DFT results

- tetragonal KAu4Sn2 (I-4c2): DFT (r2SCAN) formation energy per atom -0.23 eV atom⁻¹
- CaTi2O4 (Cmcm): DFT (PBEsol) bulk elastic modulus 198 GPa
- orthorhombic Na2GdCl5 (Pnma): DFT (r2SCAN) (remark: the magnetic order is undecided) largest atom-resolved magnetic moment 6.96 μ_B, J_s 0.43 T, lowest energy among non-FM spin configurations, referenced to FM 0.0 meV per magnetic atom
- Ba6RhAu3 (P21/c), (10-3) surface: DFT (r2SCAN) work function φ 2.39 eV
- monoclinic CuTa3O8 (P21/c): DFT (r2SCAN) formation energy per atom -2.73 eV atom⁻¹
- cubic zirconium oxysulfide: r2SCAN+rVV10 theoretical density 4.98 g/cm³, energy relative to competing phases -46 meV per atom, cohesion energy 6.81 eV atom⁻¹; vs experimental value: density 4.87 g/cm³ (cubic)
- tetragonal magnesium antimonate (P42/mnm): hybrid DFT (HSE06) computed minimum direct band gap 3.27 eV, computed E_g^SOC 3.28 eV; vs experimental value: optical gap 4.3 eV (powder, optical)
- orthorhombic Pr2Pt3 (Cmce): DFT (r2SCAN) bulk elastic modulus 125 GPa
- YScO2 (R-3m): r2SCAN+rVV10 V/N 16.6 Å^3/atom
- monoclinic Cd24Be5GeSe30 (C2): HSEsol total magnetic moment per atom 0.00 μ_B/atom
- rhombohedral TiNb3O6 (R-3): DFT (r2SCAN) elongation of the equilibrium morphology 1.48, equilibrium morphology flatness 1, surface area fraction of the dominant form on the equilibrium crystal shape 99 %, area-averaged γ of the equilibrium crystal shape (ECS) 0.92 J m-2, E_f of a 5 nm nanoparticle -2.687 eV atom⁻¹
- triclinic Zn12Ge5O20(CO4) (P1): r2SCANh total magnetic moment per atom 0.00 μ_B/atom